Calculated properties

PdF$_4$ (P2$_1$2$_1$2$_1$)
functional: DFT-r2SCAN
volume: 12.2 Å3/atom
observed: PdF4 (Fdd2): volume = 12.57 Å³/atom (diffraction)

Mg$_2$Zn$_3$Ga$_4$ (Fmmm)
functional: DFT-r2SCAN
volume: 17.1 Å3/atom

MgHfRuIr (F$\bar{4}$3m)
functional: DFT-r2SCAN
volume: 15.9 Å3/atom

NaLiPaI$_6$ (P$\bar{3}$1c)
functional: r2SCAN+rVV10
volume: 38.6 Å3/atom